| Compound | Space group | System | Theory | Remark | Result | expt. |
|---|---|---|---|---|---|---|
| RuO$_4$ | C2/c | under biaxial strain of +0.75% in the (100) plane | DFT (r2SCAN) | - | calculated energy gap 2.59 eV | - |
| Hg$_2$Cd$_4$Se$_3$Te$_3$ | P3m1 | - | DFT (PBE) | - | V/N 33.7 Å³ per atom | - |
| Nb$_4$CN$_3$ | Cmmm | - | DFT (r2SCAN) | - | V/N 11.2 Å³ per atom | - |
| TaWMo$_2$P$_4$ | Cm | - | DFT (PBE) | - | V/N 14.9 Å³ per atom | - |
| WZ GaAs | - | under biaxial strain of +0.75% in the (0001) plane | Tersoff (force field) | without LO-TO splitting | ω$_{max}$(Γ) 346 cm-1 | GaAs (P63mc): highest zone-centre phonon 267 cm⁻¹ (nanostructure, Raman scattering at room temperature) |
| In3PAs2 | P3m1 | - | DFT (PBE) | - | V/N 28.3 Å³ per atom | - |
| 2H-SnS$_2$ | - | - | DFT (LDA) | - | ΔH$_f$ -0.50 eV atom⁻¹ | formation enthalpy -167 kJ/mol (298 K) |
| ZrMoO$_5$ | Pm | +1% biaxial strain in (010), no Poisson relaxation | revPBE | doubtful: the k-points may have missed a band edge, or a crossing of bands | electron effective mass 0.79 mₑ | - |
| NbTi$_3$Si$_2$Ge$_2$ | Pmmm | shear strain of +2.25% between the [001] and [010] directions | PW91 | - | mean density of states in a window of roughly ±0.2 eV centred on E$_F$ 0.605 states/eV per atom | - |
| ZrTi$_3$VN$_5$ | I4mm | - | DFT (PBE) | - | V/N 10.0 Å³ per atom | - |
| Al3B3N4As2 | P3m1 | - | revTPSS | - | mean density of states in a window of roughly ±0.4 eV centred on E$_F$ 0.127 states/eV per atom | - |
| SrCaTi2O6 | I-42m | -0.5% uniaxial strain along [110] | rigid-ion Morse (force field) | - | V/N 11.7 Å³ per atom | - |
| Mg$_2$Ni$_2$Ta$_2$O$_9$ | P-3c1 | - | PBE+U | - | V/N 11.0 Å³ per atom | - |
| Sn$_3$Se$_2$Te | I4/mmm | with the lattice vectors of Pb$_3$Se$_2$Te | DFT (PBEsol) | - | lowest zone-centre optic mode frequency (negative when imaginary) -63.63 cm-1 | - |
| ZnSe | P4/nmm | under biaxial strain of -3% in the (001) plane | r2SCAN+D3(BJ) | - | V/N 21.8 Å³ per atom | unstrained ZnSe (F-43m): volume 22.76 Å³/atom (diffraction) |
| Ba$_2$SrCaTi$_4$O$_{12}$ | I4/mmm | under biaxial strain of -1% in the (110) plane | r2SCAN+rVV10 | - | V/N 12.0 Å³ per atom | - |